crystal  symmetry  functional  result  lab value
NaCl-type copper(I) chloride  -  a relaxation time of 10 fs in r2SCAN with spin-orbit coupling  n-type PF_max (600 K, τ = 10 fs) 21.0 μW/(cm K²); (S²σ)_max for hole doping (CRTA, τ = 10 fs, T = 600 K) 152.8 μW/(cm K²)  -
ordered TlI0.5Br0.5  Amm2, #38  r2SCAN+rVV10  formation energy per atom -0.82 eV per atom  -
cesium tetrachloromercurate  P2_1/c, #14  r2SCAN+rVV10  average volume per atom 34.4 A^3/atom  volume = 34.84 Å³/atom (diffraction)
YN6  P6_3/m, #176  r2SCAN, from the optical spectrum  plasma frequency of the conduction electrons 1.54 eV  -
YbNiH3  Pm-3m, #221  DFT (r2SCAN)  maximum phonon frequency ω_max at the Gamma point (no NAC) 1180 cm-1; frequency of the lowest-lying optical mode 137 cm-1; H vibrational wavenumber (in phase with its own images) 958 cm-1  -
LuPd2Sb  Fm-3m, #225  DFT (r2SCAN)  average volume per atom 18.8 A^3/atom  -
YNb7Zn2  P4/mmm, #123  DFT (r2SCAN)  average volume per atom 18.4 A^3/atom  -
Li2NiIn  F-43m, #216  DFT (r2SCAN)  average volume per atom 14.6 A^3/atom  -